Calculated properties

Crystal & Space group & System & Functional & Result & measured \\
\hline
cinnabar CdTe & P3121 & on the lattice of HgTe & PBEsol & average nearest-neighbor distance 2.800 Å; avg. NN distance at the Cd site (4 neighbors) 2.832 Å & - \\
Nb1 O6 Sr2 Zr1 & P4/mmm & on the lattice of Sr2ZrVO6 & WC & DOS at the Fermi level 0.218 states/eV per atom & - \\
As1 Co3 Mn3 P2 & P-62m & - & PET-OMat-S (machine-learned potential) & lowest zone-center optical phonon frequency (negative if imaginary) 127.8 cm^-1 & - \\
Ba1 Cd2 O4 Zn1 & P4/mmm & - & PBE & calculated density 6.388 g/cm^3; average nearest-neighbor distance 2.323 Å; cell parameter a 4.356 Å; c 6.735 Å; avg. NN distance at the Zn site (8 neighbors) 2.651 Å & - \\
Cl5 I1 Na6 & Cmmm & - & HSE06@PBE & calculated electronic band gap 5.7 eV & - \\
rhombohedral graphite (C) & - & +2% biaxial strain in the (0001) plane & r2SCAN+rVV10 & elastic strain energy 26.31 meV per atom; mean biaxial stress (tension positive) 23.30 GPa & - \\
Sc6ZnInC2 & P4/mmm & - & PBEsol & calculated density 4.365 g/cm^3; average nearest-neighbor distance 2.425 Å; cell parameter a 4.479 Å; c 8.987 Å; avg. NN distance at the Sc site (2 neighbors) 2.242 Å & - \\
Cd2 Hg1 Mg1 O4 & R3m & - & PBEsol & formation enthalpy -1.2 eV/atom & - \\
Al1 Ni1 Zr1 & P-62m & -4.5% biaxial strain in the (0001) plane & PBEsol & D(E) averaged from about 0.2 eV below to about 0.2 eV above EF 0.805 states/eV per atom; mean biaxial stress (tension positive) -1.923 GPa & - \\
S8 V1 W3 & P-6m2 & -2.25% biaxial strain in the (0001) plane & LDA & D(E) averaged from about 0.4 eV below to about 0.4 eV above EF 0.211 states/eV per atom; largest local magnetic moment (spin contribution) 0.003 Bohr magnetons & - \\
Mo3 S8 W1 & - & atomically thin sheet, +1.5% uniaxial strain along a shortest lattice vector & PBE & electron affinity (EA) 4.3 eV & - \\
Ti2VCN2 & C2/m & - & PBEsol & shortest Ti–X distance (X in the first shell) 2.081 Å; distance from titanium to the furthest atom in its first coordination sphere 2.117 Å & - \\
GeCSi6 & R3 & - & PBEsol & D(E) averaged from about 0.2 eV below to about 0.2 eV above EF 0.131 states/eV per atom & - \\
InGaAlN3 & P3m1 & -2.4% uniaxial strain along [0001] & PBEsol & cell volume per atom 12 Å3/atom & - \\
WC-type TaC & - & - & r²SCAN & formation enthalpy -0.3 eV/atom & TaC (Fm-3m): formation enthalpy = -142 kJ/mol (298 K) \\
B1 N1 & P-6m2 & started as P-6m2 & GW (G0W0 from PBE) & calculated minimum vertical band gap 5.875 eV & B1 N1 (hexagonal (layered), P63/mmc): smallest direct gap = 6.42 eV (film, 300 K, photocurrent excitation spectroscopy) \\